First-principles data

DFT (PBEsol) run on Ga5N2Sb3 (Imm2), at 3 GPa finished: mean density of states in a window of roughly ±0.2 eV centred on EF = 0.236 states/eV per atom
Stillinger-Weber (force field) run on tungsten disulfide, two-dimensional structure, under an in-plane biaxial strain of +0.75% finished: lowest ω_opt(Γ) (< 0 if imaginary) = 276.6 cm^-1
PBE+D3(BJ) run on rhombohedral antimony selenide (R-3m) (remark: without LO-TO splitting) finished: highest Γ-point phonon frequency = 207 cm^-1 [measured: Sb2Se3 (orthorhombic Pbnm, Pnma): highest zone-centre phonon 213.3 cm⁻¹ (single crystal, Raman spectroscopy)]
GFN1-xTB (tight binding) run on Ga4N3As (Cm) finished: mean atomic volume = 15 Å³/atom
HSE06 hybrid DFT run on PbTi2SnO6 (P4/mmm), under an applied pressure of 1.5 GPa finished: calculated energy band gap = 2.2 eV
PET-OMAD-S (machine-learned potential) run on SnSi2Ge3 (Cm), Cm-ordered finished: ΔHf = 0.1 eV/atom
PET-OMAD-S+D3(BJ) (machine-learned potential) run on ordered Cd0.5Zn0.5Se (R3m), +3% (0001) biaxial strain finished: lowest ω_opt(Γ) (< 0 if imaginary) = 40.20 cm^-1
revPBE+SOC run on MnAg2Sn (Fm-3m), keeping the MnRh2Sn lattice finished: magnetization M = 1.0 μB per atom
r2SCAN meta-GGA run on PbZn5S3Se3 (Cm) finished: mean distance between the zinc site and the 4 closest atoms = 2.427 Å
DFT-LDA run on WC-type molybdenum mononitride, +2% uniaxial strain parallel to [1-100] finished: lowest ω_opt(Γ) (< 0 if imaginary) = 505.5 cm^-1
DFT (PBEsol) run on HfZr4V2N7 (Cm), +2% (001) biaxial strain, out-of-plane dimension fixed finished: mean density of states in a window of roughly ±0.4 eV centred on EF = 0.447 states/eV per atom, strain energy per atom = 16.37 meV per atom, average in-plane stress (tensile positive) = 11.59 GPa
WC run on zinc blende niobium nitride (F-43m) finished: mean density of states in a window of roughly ±0.2 eV centred on EF = 0.658 states/eV per atom, average Fermi velocity = 3.883 10⁵ m/s
DFT-LDA run on RuNbO4 (Cmmm) finished: magnetization M = 0.0 μB per atom
DFT (PBE) run on Nb7Ni6 (R-3m), +2% biaxial strain in the (0001) plane finished: mean atomic volume = 15 Å³/atom
DFT (PBEsol) run on LuCuPI (P3m1) finished: mh* (harmonic average over directions) = 0.803 mₑ
CHGNet 0.3.0 (machine-learned potential) run on Mn2FeNi (P2/m), -1.6% (001) biaxial strain finished: strain energy per atom = 5.546 meV per atom, average in-plane stress (tensile positive) = -5.481 GPa
DFT (PBEsol) run on KNbO3 (Pm-3m), -2% biaxial strain in the (001) plane finished: mean atomic volume = 12 Å³/atom [measured: unstrained KNbO3 (P4mm): volume 12.98 Å³/atom (diffraction)]
DFT (PBE) run on PbCdSe2 (R3m) finished: lattice parameter a = 4.436 Å, unit cell dimension c = 24.55 Å, ρ_calc = 5.686 g/cc, ⟨dNN⟩ = 2.762 Å
DFT (PBE) run on sodium bismuth titanate (I-42m) finished: ΔHf = -2.3 eV/atom
DFT-LDA run on Ti3VO8 (P-4m2), -3% uniaxial strain parallel to [001] finished: magnetization M = 0.1 μB per atom
DFT (PBEsol) run on EuCa (P4/mmm) (remark: not the ground state) finished: magnetization M = 3.8 μB per atom
DFT (PBEsol) run on ordered Hf0.25Zr0.75O2 (P-42m) finished: calculated energy band gap = 4.1 eV
GLLB-SC run on ordered W0.5Mo0.5Se2, two-dimensional structure, under an in-plane biaxial strain of +1% finished: mh* (harmonic average over directions) = 0.499 mₑ
PBE+U run on Cr3MnP4O16 (Pm) finished: maximum local spin moment = 3.910 μ_B
DFT (PBE) run on ordered Ba0.5Sr0.5Bi3 (P4/mmm) finished: lowest ω_opt(Γ) (< 0 if imaginary) = 26.10 cm^-1
DFT (PBEsol) run on LaBiRu2O6 (R32), at 7.5 GPa finished: magnetization M = 0.2 μB per atom
DFT (PBEsol) run on ordered Sn0.1Si0.4Ge0.5 (R3m), -1.5% (0001) biaxial strain finished: mean atomic volume = 22 Å³/atom
EAM (force field) run on NiPtAg6Cu8 (Pm), +1.2% (010) biaxial strain finished: strain energy per atom = 2.202 meV per atom, average in-plane stress (tensile positive) = 2.066 GPa
SevenNet-0 (machine-learned potential) run on tin dioxide, two-dimensional structure (remark: without LO-TO splitting) finished: highest Γ-point phonon frequency = 495 cm^-1
MS2 run on indium suboxide (Pn-3m) finished: mean density of states in a window of roughly ±0.2 eV centred on EF = 0.452 states/eV per atom
DFT (PBE) run on ordered Cd0.5Zn0.5Ga2O4 (C2/m), -0.5% (001) biaxial strain (remark: doubtful) finished: mh* (harmonic average over directions) = 1.665 mₑ
HSE06 hybrid DFT run on MgHg4S5 (I-4), +1.5% uniaxial strain along [110] finished: calculated energy band gap = 1.1 eV